| Crystal | Space group | System | Theory | Remark | Result | observed |
|---|---|---|---|---|---|---|
| Sc2WBiO8 | Cmmm | neutral Sc vacancy, 24-atom cell, from the pure elements | mBEEF | doubtful: it includes the strain energy of another functional's geometry | E_form 12.86 eV | - |
| Cr8Co | I4/mmm | (110) surface plane, thickness t = 11.9 Å | r2SCAN+rVV10 | doubtful | density of electronic states g(E) within roughly 0.2 eV on either side of the Fermi level 0.848 states/eV per atom; DOS spin polarization near E_F 24.30 %; largest local magnetic moment (spin contribution) 2.628 μB | - |
| CoRh2Se4 | Fd-3m | - | DFT (PBEsol) | - | K_0 131 GPa | - |
| PtS2 | Pbca | - | SCAN+rVV10 | - | volume per atom 19.9 A^3/atom | PtS2 (P-3m1): volume 18.26 Å³/atom (diffraction) |
| Sc4Ru2NiGa | R-3m | - | DFT (r2SCAN) | - | density of electronic states g(E) within roughly 0.4 eV on either side of the Fermi level 0.500 states/eV per atom | - |
| BaPd2Ga | P6_3/mmc | (10-10) surface plane, thickness t = 7.6 Å | HSEsol | doubtful: it includes the strain energy of another functional's geometry | surface energy per unit area 1.11 J/m^2 | - |
| TiCoSi4 | R-3m | (11-20) surface plane, thickness t = 5.4 Å | DFT (r2SCAN) | - | density of electronic states g(E) within roughly 0.2 eV on either side of the Fermi level 0.528 states/eV per atom | - |
| TaNb2Ge2 | P4/mbm | - | PET-OMAD-S (machine-learned potential) | - | volume per atom 16.3 A^3/atom | - |